DFT results

In3P2As (space group P3m1) was studied in DFT-PBE, where its lattice constant a equals 4.257 Å and its lattice constant c equals 10.43 Å.

GaAlN2 (space group P3m1) was studied in DFT (LDA), where its lattice constant a equals 3.125 Å and its lattice constant c equals 10.11 Å.

Co replacing Pt (CoPt) (next to 2 Ge, 2 Ni, 2 Pt and 4 Si) in PtNiGeSi (space group Pm) (1 in 8) was studied in DFT-PBE, where its lattice constant a equals 5.413 Å, its lattice constant b equals 3.548 Å, its lattice constant c equals 5.984 Å, its mean distance from the doped site to its 10 nearest neighbours equals 2.576 Å and its change in volume per atom equals -1.517 %.

Within DFT-PBE, In3AlN4 (space group R3m) is found to have a lattice constant a of 3.453 Å and a lattice constant c of 34.12 Å.

Nb2SSe3 (space group P-6m2) was studied in PBE+D3(BJ), where its lattice constant a equals 3.398 Å and its lattice constant c equals 24.78 Å.

TiHfCN (space group R3m) was studied in DFT-PBEsol, where its lattice constant a equals 3.133 Å and its lattice constant c equals 30.34 Å.

Within DFT-PBEsol, N substituting for O (6-fold site) in Sr2HfTiO6 (space group I4/m) (8.33% N) is found to have a lattice constant a of 5.601 Å, a lattice constant c of 8.120 Å, a mean distance from the doped site to its 2 nearest neighbours of 2.045 Å and a change in volume per atom of 0.984 %.

Within DFT-PBE, NiGa2O4 (space group R3m) is found to have a lattice constant a of 5.942 Å and a lattice constant c of 14.57 Å.

Within DFT-PBEsol, In2Ga3AlP6 (space group P3m1) is found to have a lattice constant a of 3.937 Å and a lattice constant c of 19.55 Å.

Within DFT-PBE, Pb substituting for Na in Au2Na (space group Fd-3m) (1 in 8) is found to have a lattice constant a of 7.953 Å, a mean distance from the doped site to its 16 nearest neighbours of 3.357 Å and a change in volume per atom of 0.639 %.

Within DFT-PBEsol, GeSiN2O (space group Cm) (under -2.25% of biaxial strain in the (100) plane (on the ordered crystal's own axes)) is found to have a lattice constant a of 10.19 Å, a lattice constant b of 2.916 Å and a lattice constant c of 4.672 Å.

Sb substituting for S in HfSSe (space group P-3m1) (1 in 8) was studied in r2SCAN+D3(BJ), where its lattice constant a equals 3.685 Å, its lattice constant c equals 12.31 Å, its mean distance from the doped site to its 3 nearest neighbours equals 2.891 Å and its change in volume per atom equals 2.037 %.

Within DFT-r2SCAN, O replacing N (ON) (next to 3 Al and 1 In) in InAlN2 (space group P3m1) (1 in 18) is found to have a lattice constant a of 3.308 Å, a lattice constant c of 5.498 Å, a mean distance from the doped site to its 4 nearest neighbours of 2.113 Å and a change in volume per atom of 0.740 %.

Within DFT-r2SCAN, ZrWAlC (space group P-6m2) is found to have a lattice constant a of 3.149 Å and a lattice constant c of 13.96 Å.

Within DFT-r2SCAN, Al3P2As (space group P3m1) is found to have a lattice constant a of 3.920 Å and a lattice constant c of 9.603 Å.

Mo substituting for Cr in Ti3CrN4 (space group Pm-3m) (1 in 4) was studied in DFT-PBEsol, where its lattice constant a equals 4.190 Å, its mean distance from the doped site to its 6 nearest neighbours equals 2.160 Å and its change in volume per atom equals 1.034 %.

Within DFT-PBEsol, rhombohedral GeTe is found to have a lattice constant a of 4.155 Å and a lattice constant c of 10.43 Å. Experiment gives it a = 4.17, c = 10.66 Å (rhombohedral).

Au replacing Hg (AuHg) in B2 LiHg (1 in 16) was studied in DFT-r2SCAN, where its lattice constant a equals 3.279 Å, its mean distance from the doped site to its 8 nearest neighbours equals 2.745 Å and its change in volume per atom equals -1.295 %.

Sb substituting for Nb in NbO (space group Pm-3m) (8.33% Sb) was studied in DFT-PBE, where its lattice constant a equals 4.271 Å, its mean distance from the doped site to its 4 nearest neighbours equals 2.290 Å and its change in volume per atom equals 2.663 %.

Within DFT-PBEsol, Sc replacing Sn (ScSn) in Pb2SnTiO6 (space group P4mm) (1 in 4) is found to have a lattice constant a of 5.591 Å, a lattice constant c of 4.230 Å, a mean distance from the doped site to its 6 nearest neighbours of 2.106 Å and a change in volume per atom of 0.441 %.

Within DFT-PBEsol, a sheet of InTe is found to have a lattice constant a of 4.278 Å and a height between the outermost atoms of 5.555 Å.

Within DFT-PBE, Bi replacing Nb (BiNb) (next to 6 N) in Ta2Nb2CN3 (space group P3m1) (12.5% Bi) is found to have a lattice constant a of 3.006 Å, a lattice constant c of 11.64 Å, a mean distance from the doped site to its 6 nearest neighbours of 2.448 Å and a change in volume per atom of 2.745 %.

Sn substituting for Sb in SbNbO4 (space group Pna21) (12.5% Sn) was studied in DFT-r2SCAN, where its lattice constant a equals 5.573 Å, its lattice constant b equals 4.946 Å, its lattice constant c equals 11.87 Å, its mean distance from the doped site to its 5 nearest neighbours equals 2.184 Å and its change in volume per atom equals -0.043 %.

C replacing N (CN) (site 2 of 2) in β-Ge3N4 (1 in 16) was studied in DFT-PBEsol, where its lattice constant a equals 8.152 Å, its lattice constant c equals 3.091 Å, its mean distance from the doped site to its 3 nearest neighbours equals 1.908 Å and its change in volume per atom equals 1.217 %.

Within DFT-PBE, delafossite AgInO2 (space group R-3m) is found to have a lattice constant a of 3.337 Å and a lattice constant c of 19.10 Å. In the lab, AgInO2 (R-3m) shows a = 3.276, c = 18.875 Å (3-layer polytype, powder X-ray diffraction).

Hf replacing Sc (HfSc) in ScGaAl2N4 (space group Pm) (under +3% of biaxial strain in the (010) plane ({11-20} on the underlying hexagonal axes), 1 in 4) was studied in DFT-PBEsol, where its lattice constant a equals 5.293 Å, its lattice constant b equals 3.165 Å, its lattice constant c equals 5.767 Å, its mean distance from the doped site to its 4 nearest neighbours equals 2.066 Å and its change in volume per atom equals 0.211 %.

Within DFT-r2SCAN, pyrite-type PdAs2 is found to have a lattice constant a of 6.028 Å. Experimentally, it has a = 5.986 Å (diffraction).

Within DFT-PBE, Ta substituting for Mo in α-MoSi2 (space group I4/mmm) (20% Ta) is found to have a lattice constant a of 3.235 Å, a lattice constant c of 7.945 Å, a mean distance from the doped site to its 10 nearest neighbours of 2.657 Å and a change in volume per atom of 1.778 %.

Within DFT-PBE, N replacing O (NO) in CdO (space group Fm-3m) (1 in 16) is found to have a lattice constant a of 4.784 Å, a mean distance from the doped site to its 6 nearest neighbours of 2.375 Å and a change in volume per atom of 0.049 %.

S replacing As (SAs) in Mg2AsCl (space group P3m1) (under -1.2% of biaxial strain in the (0001) plane (on the ordered crystal's own axes), 1 in 9) was studied in DFT-PBEsol, where its lattice constant a equals 3.984 Å, its lattice constant c equals 6.564 Å, its mean distance from the doped site to its 6 nearest neighbours equals 2.645 Å and its change in volume per atom equals 0.472 %.

Within DFT-PBEsol, vanadium replacing Ti in CaCl2-type TiO2 (under -1.2% of biaxial strain in the (100) plane, 1 in 8) is found to have a lattice constant a of 4.539 Å, a lattice constant b of 4.641 Å, a lattice constant c of 2.907 Å, a mean distance from the doped site to its 6 nearest neighbours of 1.913 Å and a change in volume per atom of -0.493 %.

CuPt-ordered In2AsSb (space group R3m) was studied in DFT-PBEsol, where its lattice constant a equals 4.459 Å and its lattice constant c equals 21.88 Å.